PBE+D3(BJ) run on Ga2TeSe (P3m1, no. 156), +0.8% biaxial strain in the (0001) plane finished: cell volume per atom = 27.4 A^3/atom
PET-MAD-S 1.6 (machine-learned potential) run on TiSiC2 (P6_3mc, no. 186) finished: cell volume per atom = 11.7 A^3/atom
rVV10 run on TiSnTe4 (P3m1) finished: cell volume per atom = 31.3 A^3/atom
PET-OMat-S+D3(BJ) (machine-learned potential) run on BeBrCl (Ima2, no. 46), -1% uniaxial strain along [001] finished: cell volume per atom = 24.2 A^3/atom
PBE run on LiGaAsCl (I2_12_12_1, no. 24), at 3 GPa finished: cell volume per atom = 21.4 A^3/atom
PBEsol run on SnSb (tin antimonide) (P6/mmm, no. 191), at 3 GPa finished: cell volume per atom = 26.1 A^3/atom; vs experimental value: SnSb (Fm-3m) at ambient pressure: volume 28.79 Å³/atom (diffraction)
PET-OMat-S (machine-learned potential) run on FeB-type titanium monosilicide, -1% uniaxial strain along [010] finished: cell volume per atom = 14.9 A^3/atom
PBEsol run on IrCuAl (F-43m, no. 216) finished: cell volume per atom = 14.9 A^3/atom
PBEsol run on TaSnS2 (P63/mmc) finished: cell volume per atom = 20.4 A^3/atom; vs experimental value: volume 20.49 Å³/atom (diffraction)
PBEsol run on YScInN3 (P3m1), -2% uniaxial strain along [0001] finished: cell volume per atom = 12.5 A^3/atom
LDA run on hexagonal zinc telluride (P6_3mc, no. 186), at 6 GPa finished: cell volume per atom = 24.4 A^3/atom; vs experimental value: ZnTe (P63mc) at ambient pressure: volume 27.59 Å³/atom (diffraction)
PBEsol run on PtCoSi (F-43m, no. 216) finished: cell volume per atom = 13.5 A^3/atom
PET-OMAD-S (machine-learned potential) run on TaNbN2 (P-6m2, no. 187), -2% biaxial strain in the (0001) plane finished: cell volume per atom = 10.2 A^3/atom
r²SCAN run on WMoO6 (Imma), at 3 GPa finished: cell volume per atom = 13.8 A^3/atom
PET-MAD-S 1.6 (machine-learned potential) run on CsCl-type thallium bromide (Pm-3m, no. 221) finished: cell volume per atom = 32.2 A^3/atom; vs experimental value: volume 31.52 Å³/atom (diffraction)
PBEsol run on Ta2IrCo5 (Amm2, no. 38), -1.2% biaxial strain in the (010) plane finished: cell volume per atom = 12.0 A^3/atom
PBE+D3(BJ) run on W2Mo2S3Se5 (P3m1) finished: cell volume per atom = 18.8 A^3/atom
PET-OMat-S (machine-learned potential) run on CrNbC (P2/m, no. 10) finished: cell volume per atom = 12.0 A^3/atom
MACE-MPA-0 (machine-learned potential) run on YAlSe3 (R3c, no. 161) finished: cell volume per atom = 24.8 A^3/atom
PBE run on pyrite-type MgTe2 (Pa-3), -1.5% biaxial strain in the (111) plane finished: cell volume per atom = 29.3 A^3/atom; vs experimental value: unstrained MgTe2 (Pa-3): volume 28.89 Å³/atom (diffraction)
PBE run on orthorhombic NaTaO3 (Pnma), +2% uniaxial strain along [001] finished: cell volume per atom = 12.3 A^3/atom; vs experimental value: unstrained NaTaO3 (Pnma): volume 11.74 Å³/atom (diffraction)
PBEsol run on Pd6GeSi2 (P-6, no. 174), +1.5% biaxial strain in the (0001) plane finished: cell volume per atom = 14.4 A^3/atom
SevenNet-0 (machine-learned potential) run on Zr2CSn MAX phase, +0.75% biaxial strain in the (0001) plane finished: cell volume per atom = 18.4 A^3/atom
PET-OMat-S (machine-learned potential) run on Mo7Rh3 (P3m1, no. 156) finished: cell volume per atom = 15.4 A^3/atom
r2SCAN+D3(BJ) run on zinc-blende boron phosphide finished: cell volume per atom = 11.5 A^3/atom; vs experimental value: volume 11.68 Å³/atom (diffraction)
PBE+D3(BJ) run on InP (P63/mmc) finished: cell volume per atom = 20.9 A^3/atom; vs experimental value: InP (F-43m): volume 25.03 Å³/atom (diffraction)
PBE run on L10 NiFe (P4/mmm, no. 123), at 3 GPa finished: cell volume per atom = 11.2 A^3/atom; vs experimental value: NiFe (P4/mmm) at ambient pressure: volume 11.49 Å³/atom (diffraction)
Tersoff (force field) run on wurtzite beryllium oxide (P6_3mc, no. 186), +3.6% biaxial strain in the (0001) plane finished: cell volume per atom = 7.9 A^3/atom; vs experimental value: unstrained BeO (P63mc): volume 6.90 Å³/atom (diffraction)
MACE-MPA-0 (machine-learned potential) run on Ba2CaSn3O9 (Cmmm, no. 65) finished: cell volume per atom = 14.2 A^3/atom
PET-OMAD-S (machine-learned potential) run on InAlN2 (P3m1, no. 156), -0.5% biaxial strain in the (0001) plane finished: cell volume per atom = 12.8 A^3/atom
SCAN run on Ti2MoN3 (P-3m1, no. 164) finished: cell volume per atom = 9.7 A^3/atom
RPBE run on Sr2CuWO6 (strontium copper tungstate) (Fm-3m, no. 225) finished: cell volume per atom = 13.2 A^3/atom; vs experimental value: Sr2CuWO6 (I4/m): volume 12.40 Å³/atom (diffraction)